DFT results

When HfNiAs2 (space group Pbam) is calculated with r2SCAN+rVV10, the density is 9.79 g/cc, the formation energy with respect to competing phases is 10 meV per atom, the atomization energy per atom is 5.19 eV/atom and the N(EF) is 0.55 per eV per atom.
We ran r2SCAN meta-GGA on CrNi2Ga2 (space group Cmmm) and found that its total magnetic moment per atom is 0.00 μB/atom.
When rhombohedral Al2 Mg19 O28 V6 (space group R3, no. 146) is calculated with r2SCAN+U, the largest site-resolved magnetic moment is 2.18 μB, the saturation magnetization is 0.00 T and the energetic preference for ferromagnetism over the lowest-lying alternative ordering is -246 meV per magnetic atom.
We ran r2SCAN meta-GGA on hexagonal Ga1 Mn1 Pd1 (space group P63/mmc, no. 194) and found that its largest site-resolved magnetic moment is 4.02 μB, its saturation magnetization is 1.06 T, its absolute DOS spin polarization at EF is 0.00 % and its energetic preference for ferromagnetism over the lowest-lying alternative ordering is 21 meV per magnetic atom.
We ran r2SCAN+U on Cr2O3 (space group R32) and found that its largest site-resolved magnetic moment is 2.43 μB, its saturation magnetization is 0.00 T and its energetic preference for ferromagnetism over the lowest-lying alternative ordering is -78 meV per magnetic atom. Experimentally, Cr2O3 (corundum, R-3c) has an ordered moment of 2.76 μB (for Cr).
When double perovskite Ca2ScSbO6 is calculated with r2SCAN meta-GGA, the r2SCAN electronic dielectric constant is 3.89.
When monoclinic Ge1 Nb1 O6 Sc1 (space group C2/c, no. 15) is calculated with r2SCAN meta-GGA, the atomic volume is 11.6 A^3/atom.
We ran r2SCAN meta-GGA on monoclinic O8 V2 W1 (space group Cm, no. 8) and found that its enthalpy of formation is -2.39 eV/atom.
When monoclinic Mo1 O7 Rh1 Ta1 (space group C2, no. 5) is calculated with r2SCAN+rVV10, the enthalpy of formation is -2.16 eV/atom.
When tetragonal Hg2 Sc1 Sn1 (space group I4/mmm, no. 139) is calculated with r2SCAN+rVV10, the enthalpy of formation is -0.32 eV/atom.
When orthorhombic lithium manganese(III) oxide (space group Pmmn, no. 59) is calculated with r2SCAN+U, the atomic volume is 9.2 A^3/atom. As measured, LiMnO2 (Pmmn) has a volume of 9.23 Å³/atom (diffraction).
We ran r2SCAN meta-GGA on monoclinic Cu1 O5 Ta1 Ti1 (space group P21/c, no. 14) and found that its total magnetic moment per atom is 0.00 μB/atom.
We ran r2SCAN meta-GGA on TiMnFe4 (space group F-43m) and found that its total magnetic moment per atom is 1.89 μB/atom.
When monoclinic Ni3 O5 Sn1 (space group C2/c, no. 15) is calculated with r2SCAN+U+rVV10, the total magnetic moment per atom is 0.00 μB/atom.
We ran r2SCAN meta-GGA on rhombohedral Hf3 In4 O12 (space group R3, no. 146) and found that its shear modulus is 76 GPa and its elastic modulus is 202 GPa.
We ran r2SCAN meta-GGA on tetragonal B6 Be4 H27 Li1 (111) (space group P42, no. 77) and found that its surface energy per unit area is 0.06 J m⁻².